When orthorhombic AgAsK2Se4 [Fddd] is calculated with r²SCAN+rVV10, the volume is 29.1 Å³/atom. We ran PBE on half-Heusler PtSnTi and found that its volume is 20.1 Å³/atom. When it is measured, the volume is 19.48 Å³/atom (diffraction). When orthorhombic B9O [Cmcm] is calculated with r2SCAN, the volume is 7.3 Å³/atom. When HfTiTaB6 [P63/mmc] is calculated with r2SCAN, the volume is 9.2 Å³/atom. We ran PBE on orthorhombic GeO7Ta2 [F222] and found that its volume is 15.3 Å³/atom. When Mn3Cu6Ge4 [P6/mmm] is calculated with r2SCAN, the volume is 14.3 Å³/atom. We ran r2SCAN on tetragonal Ge2MnNdNi [I-4m2] and found that its volume is 17.7 Å³/atom. We ran r²SCAN+rVV10 on KZnBi [P63/mmc] and found that its volume is 32.6 Å³/atom. We ran r2SCAN on trigonal GdIn3O6 [P-3m1] and found that its volume is 14.0 Å³/atom. When KMgBr3 [Pnma] is calculated with r2SCAN, the volume is 28.7 Å³/atom. When V7As [Im-3m] is calculated with PBEsol, the volume is 12.9 Å³/atom. We ran r2SCAN on orthorhombic KLaO3Pt [Pmmn] and found that its volume is 16.3 Å³/atom. When tetragonal Al4CoNbZn [P4/mmm] (treated as non-magnetic) is calculated with r2SCAN, the volume is 14.9 Å³/atom. When rhombohedral Ba2OS [R-3m] is calculated with r2SCAN, the volume is 26.6 Å³/atom. We ran r2SCAN on triclinic Cs2F5O2Ta [P1] and found that its volume is 18.9 Å³/atom. We ran PBE on monoclinic I3La3Mn [P2_1/m] and found that its volume is 36.9 Å³/atom. We ran r2SCAN on B20 rhodium germanide [P2_13] and found that its volume is 14.8 Å³/atom. Experiment gives RhGe (Pnma) a volume of 15.01 Å³/atom (diffraction). We ran PBE on CePtSi [P-6m2] and found that its volume is 20.6 Å³/atom. We ran PBE on cubic CdErNi4 [F-43m] and found that its volume is 14.3 Å³/atom. We ran r²SCAN+U on trigonal Br6MnTc [P312] and found that its volume is 26.8 Å³/atom. We ran r²SCAN+rVV10 on Mn2CrF6 [P21] and found that its volume is 12.8 Å³/atom. When orthorhombic Cl3GeNa [Pnma] is calculated with r²SCAN+rVV10, the volume is 24.5 Å³/atom. We ran PBE on orthorhombic B6CeFe2 [Immm] and found that its volume is 8.9 Å³/atom. We ran PBE on rhombohedral C5HfHoTa3 [R3m] and found that its volume is 12.2 Å³/atom.